Task: estimate the PBEsol result for the (112̄0) facet of Ru-Co-Ni compound RuCo₅Ni in R3m (t_film = 3.8 Å).
Answer: net magnetic moment 1.40 μB/atom

Q: What does r2SCAN give for the Co-Ni-Al compound Co₂NiAl₃ in Cmmm?
A: The longitudinal speed of sound in a polycrystal is 7.272 km/s, the transverse speed of sound in a polycrystal is 4.243 km/s and the elastic Debye temperature is 619.7 K.

Task: estimate the HSE06 result for Na₃ScBr₆ (sodium scandium bromide) in P3̄1c.
Answer: theoretical band gap 4.91 eV

Q: What does LDA give for ordered HgSe₀.₅S₀.₅ in P2₁/m (remark: doubtful)?
A: The hole mass (harmonic mean over directions) is 0.696 m_e.

Q: What does TPSS give for In₂AlAs₂Sb in Cm (remark: doubtful: the gap is so narrow that the bands may be inverted)?
A: The mean electron effective mass is 0.03 m_e.

Task: estimate the HSE06 result for a Se dopant on an As site (Se_As) (next to 2 Ga and 2 In) in InGa₃PAs₃ in P1 (1-in-12 replacement) (remark: doubtful: it includes the strain energy of another functional's geometry).
Answer: substitution energy 0.58 eV

Q: What does r2SCAN+D3(BJ)-ATM give for CuAgIrBr₆ (copper silver iridium bromide) in R3?
A: The net magnetic moment is 0.11 μB/atom.

Measurements on WSi2 (I4/mmm) find a Poisson's ratio of 0.14 and a Debye temperature of 625 K (single crystal, from elastic constants, from pulse-echo elastic constants at room temperature).
Q: What does r2SCAN give for beta-WSi₂?
A: The elastic constant C44 is 155.4 GPa, the Poisson's ratio (Hill average) is 0.218, the longitudinal speed of sound in a polycrystal is 6.782 km/s, the transverse speed of sound in a polycrystal is 4.073 km/s and the elastic Debye temperature is 565.4 K.